First-principles data

Calculations on the (010) surface of Sc2GaAlN4 (space group C2/m) (6.1 Å film) with HSE06 hybrid DFT yield a calculated minimum direct energy gap of 2.507 eV.

Calculations on the (100) surface of Ag2SbS3 (space group Imm2) (9.2 Å film) with PBEsol+D3(BJ) yield a calculated minimum direct energy gap of 0.982 eV.

With HISS, we obtain for In2PAs (space group Pmn21) a calculated minimum direct energy gap of 1.046 eV.

With HISS+SOC, we obtain for a (11$\bar{2}$0)-oriented surface of rhombohedral MgPb$_{3}$S$_{2}$Se$_{2}$ (space group #160) (6.2 Å film) a calculated minimum direct energy gap of 1.032 eV.

With HSE06+D3(BJ), we obtain for trigonal AsClSe (space group #156) a calculated minimum direct energy gap of 1.754 eV and a m$_{h}$* (harmonic average over directions) of 0.817 m₀.

Calculations on a sheet of HBiSe2O6 (space group Cmc21) (1 layer) with HSE06+D3(BJ) yield a calculated minimum direct energy gap of 5.130 eV.

Calculations on a (100)-oriented surface of tetragonal In$_{4}$AlP$_{5}$ (indium aluminum phosphide) (space group #119) (8.2 Å film) with HSEsol yield a calculated minimum direct energy gap of 2.086 eV. Experimentally, Al0.2In0.8P (P63mc) has a band gap of 1.8 eV (nanostructure, 300 K, broad cathodoluminescence peak assigned to the shell).

Calculations on the (100) surface of Ga3Al2As5 (space group I-4m2) (8.0 Å film) with TM yield a calculated minimum direct energy gap of 1.546 eV. Measurements on Al0.40Ga0.60As (alloy, F-43m) find a band gap of 1.92 eV (film, 296 K, band-edge photoluminescence peak energy, composition by AES).

Calculations on an isolated sheet of monoclinic S$_{7}$Se$_{3}$Sn$_{3}$Zr$_{2}$ (space group #8) (1 layer) with HSE06+D3 yield a calculated minimum direct energy gap of 1.978 eV.

With HSE06 hybrid DFT, we obtain for a (001)-oriented film of In$_{2}$HfO$_{5}$ (indium hafnium oxide) (about 11 Å thick (on the ordered crystal's own axes)) a calculated minimum direct energy gap of 3.598 eV.

With sX-LDA, we obtain for rhombohedral Ca$_{2}$Cl$_{2}$S (space group #166) a calculated minimum direct energy gap of 4.962 eV.

With DFT (PBEsol), we obtain for a (100)-oriented surface of tetragonal Ba$_{2}$TiSe$_{4}$ (barium titanium selenide) (space group #139) (9.8 Å film) a calculated minimum direct energy gap of 0.463 eV.